DFT results

Q: What does HSE give for Cs2Zn2O3 (cesium zinc oxide) (space group C2/m)?
A: The formation energy per atom is -1.23 eV atom⁻¹.

Q: What does r²SCAN+rVV10 give for TlS2 (thallium sulfide) (space group I4/mcm) (temperature: 700, phases: crystal)?
A: The DFT-MD volume of the crystalline solid at 700 K is 25.55 Å3/atom.

Q: What does r²SCAN+rVV10 give for Hf3Ga2Ge2SiTe (space group I-4m2)?
A: The formation energy per atom is -0.60 eV atom⁻¹.

Task: estimate the r²SCAN result for CsSc2Si2Te2(0001) surface (space group P-3m1).
Answer: work function φ 1.50 eV

Task: estimate the r²SCAN result for Ho6Ni13Ga3 (space group Cmcm) (remark: 4f levels left out).
Answer: computed E_gap 0.00 eV

Task: estimate the the study of a defect (r²SCAN+rVV10, against HSE06's band edges) result for interstitial H in In6Al6SbAs11 (space group P2221).
Answer: defect formation energy E_f (E_F at midgap, most favorable chemical potentials) 1.67 eV

Task: estimate the r²SCAN result for ZnIn2GeN4 (space group Pna21).
Answer: volume per atom 13.4 Å3/atom

Task: estimate the r²SCAN result for calcium tetrafluoroborate (Ca(BF4)2) (space group P21/c).
Answer: bulk modulus K 31 GPa

Task: estimate the LDA result for Hf6Pd16Ge7 (hafnium palladium germanide) (space group Fm-3m).
Answer: ρ 12.26 g cm⁻³, decomposition energy (negative if stable) 94 meV/atom and DOS at the Fermi level 0.43 per eV per atom

Task: estimate the r²SCAN result for cubic dizirconium carbide(111) surface.
Answer: E_surf 2.25 J m⁻²

Task: estimate the r²SCAN result for Nb5Ge4 (niobium germanide) (space group Pnma).
Answer: ρ 8.32 g cm⁻³, decomposition energy (negative if stable) 49 meV/atom, cohesive energy 5.75 eV atom⁻¹ and DOS at the Fermi level 0.57 per eV per atom

Q: What does r²SCAN give for intermetallic PaCo3 (space group P63/mmc)?
A: The computed E_gap is 0.00 eV.

Task: estimate the r²SCAN result for Sr2La3Ge3 (strontium lanthanum germanide) (space group P63/mcm).
Answer: ρ 5.33 g cm⁻³, decomposition energy (negative if stable) 50 meV/atom and DOS at the Fermi level 0.04 per eV per atom

Task: estimate the r²SCAN+rVV10 result for NbNi8InGa6 (space group Pm-3m).
Answer: rigidity modulus 50 GPa and Young's modulus of elasticity 136 GPa

Q: What does r²SCAN give for the (001) face of Rb2Ti2Nb5O10 (rubidium titanium niobium oxide) (space group I4/mmm)?
A: The work function φ is 1.58 eV.

Task: estimate the r²SCAN+U result for Sr10Fe5WMo4O30 (space group P-1).
Answer: first-step weight loss due to O2 release 3.9 %

Q: What does r²SCAN give for magnesium nitride (Mg3N2) (space group C2/m)?
A: The ρ is 2.71 g cm⁻³ and the cohesive energy is 3.76 eV atom⁻¹.
In experiments on Mg3N2 (Ia-3), the cohesive energy is 439.58 kcal/mol (0 K). In experiments on Mg3N2 (Mn2O3 type, Ia-3), the density is 2.712 g/cm³.

Q: What does r²SCAN give for Li3Mg2Zn7In3Se2S13 (space group P1)?
A: The formation energy per atom is -1.09 eV atom⁻¹.

Q: What does an estimate of Ce³⁺'s light (r²SCAN+U ΔSCF and a learned potential's force constants) give for LaY3O6 (space group R3)?
A: The predicted Stokes shift ΔS of the Ce³⁺ activator is 0.77 eV and the estimated spectral width of each of the two luminescence bands of trivalent cerium at room temperature is 356 meV.

Task: estimate the r²SCAN result for TiWCo2Ge2 (titanium tungsten cobalt germanide) (space group I-42d).
Answer: magnetization M 0.00 Bohr magnetons per atom

Q: What does r²SCAN give for LuIn3O6 (lutetium indium oxide) (space group R-3)?
A: The ρ is 7.85 g cm⁻³, the decomposition energy (negative if stable) is 35 meV/atom and the cohesive energy is 5.15 eV atom⁻¹.

Task: estimate the r²SCAN result for intermetallic Ti2Ru2Rh2Ga3 (space group I4/mmm).
Answer: rigidity modulus 54 GPa and Young's modulus of elasticity 150 GPa

Q: What does HSE06, as a correction to r²SCAN give for the (101) face of Rb3LuH6 (rubidium lutetium hydride) (space group P21/c) (remark: about 1.0 eV more on a face of like energy)?
A: The ionisation energy (IE) of the most stable crystal face calculated with HSE06 is 4.66 eV and the EA (HSE06) is 0.49 eV.

Q: What does r²SCAN+rVV10 give for TiNb12Se25 (titanium niobium selenide) (space group Pm) (remark: the magnetic order is undecided)?
A: The largest local moment is 0.67 Bohr magnetons, the saturation magnetization is 0.08 T, the abs(P(E_F)) is 13 % and the energy by which FM order is favored over the best competing order is -1 meV per magnetic atom.